Computed values

## RbSbF6 (space group R-3), on the lattice of RbAsF6
HSE06@PBE results
theoretical smallest direct gap: 7.895 eV

## FeC2N2S2 (space group P-1), +1.6% biaxial strain in (001), no Poisson relaxation
optB88-vdW results
largest spin moment on one atom: 1.870 μB
experimental value: unstrained FeC2N2S2 (C2/m): ordered moment 4.95 μB (for Fe, 10 K, neutron powder diffraction)

## AlNiAg (space group R3m)
DFT-PBE results
volume: 14.6 Å³/atom

## Ni4Pt (space group R-3m)
DFT-PBE results
energy of formation: 0.03 eV/atom

## Ag2GeO2 (space group C2/c)
DFT-PBEsol results
lattice constant a: 8.026 Å
lattice constant b: 8.544 Å
lattice constant c: 5.529 Å
density: 7.079 g/cm³
mean distance to the nearest neighbour: 1.997 Å
β of the conventional cell: 127.6 °

## SnIn3 (space group Cmmm), +1.5% biaxial strain in (010), no Poisson relaxation
DFT (LDA) results
theoretical band gap: 0.00 eV
experimental value: unstrained SnIn3 (I4/mmm): band gap 0 eV (a metal, no gap)

## SnZrS2Se2 (space group P3m1), -2% uniaxial deformation along [1-100]
DFT (LDA) results
energy relative to the unstrained cell: 3.574 meV/atom
uniaxial stress, positive in tension: -2.526 GPa

## Al2GaP3 (space group Cc), +3.6% biaxial strain in (010), no Poisson relaxation
DFT-PBE results
remark: doubtful
mean electron mass: 0.36 m_e

## NaLiB2O4 (space group I-4), I-4 order with 33% unlike pairs
MACE-MPA-0 (machine-learned potential) results
energy relative to the I-4 order with 100% unlike pairs: -1.198 meV/atom

## InAg (space group Pm-3m)
DFT-PBE results
density of states within about 0.2 eV of the Fermi level: 0.394 states/eV per atom
mean Fermi velocity: 12.13 10⁵ m/s
elastic constant C11: 47.97 GPa
elastic constant C12: 55.11 GPa
elastic constant C44: 0.62 GPa

## Ni4GeSi3 (space group R3)
PET-OMat-S (machine-learned potential) results
volume: 11.9 Å³/atom

## NiPt3GeSi3 (space group Pm), external pressure of 2.5 GPa
DFT-PBEsol results
lattice constant a: 5.466 Å
lattice constant b: 3.552 Å
lattice constant c: 5.880 Å
density: 11.65 g/cm³
mean distance to the nearest neighbour: 2.374 Å
shortest distance from Ni to its first shell of neighbours: 2.347 Å

## SnSi3 (space group R3m), +4.5% biaxial strain in the (0001) plane
DFT-PBEsol results
strain normal to the (0001) plane: -1.916 %

## Mo3WSe8 (space group P-6m2), lattice fixed to that of WMo3S8
rev-vdW-DF2 results
theoretical smallest direct gap: 1.276 eV

## Nb5C2N3 (space group R-3m), (0001) biaxial strain, ε = +2.4%
DFT-PBEsol results
strain normal to the (0001) plane: -2.308 %

## PdZrS4 (space group P2/m)
DFT (LDA) results
lowest optical phonon at the zone centre (negative if imaginary): -114.2 cm⁻¹

## RuTiC (space group P-62m)
vdW-DF results
density of states within about 0.2 eV of the Fermi level: 0.628 states/eV per atom

## SnCdP2 (space group R3m)
DFT-PBE results
density of states within about 0.2 eV of the Fermi level: 0.129 states/eV per atom

## MgZnO2 (space group P3m1), -3% uniaxial strain along [0001], other dimensions held
rigid-ion Morse (force field) results
remark: without LO-TO splitting
top optical phonon: 654 cm-1

## W2Nb2Se5Te3 (space group P3m1)
rev-vdW-DF2 results
lattice constant a: 3.460 Å
lattice constant c: 26.61 Å
density: 8.011 g/cm³
mean distance to the nearest neighbour: 2.628 Å

## AlRbSiO4 (space group P63)
DFT-PBE results
remark: doubtful: it includes the strain energy of another functional's geometry
energy of formation: -2.75 eV/atom

## Co3Fe5 (space group Im-3m), (111) biaxial strain, ε = -3%
CHGNet 0.3.0 (machine-learned potential) results
volume: 11.0 Å³/atom

## Ge2SiN4 (space group Imma)
DFT-PBEsol results
theoretical band gap: 2.31 eV

## BiTlS2 (space group R-3m), -2.4% uniaxial deformation along [11-20]
PET-OMat-S (machine-learned potential) results
remark: without LO-TO splitting
top optical phonon: 239 cm-1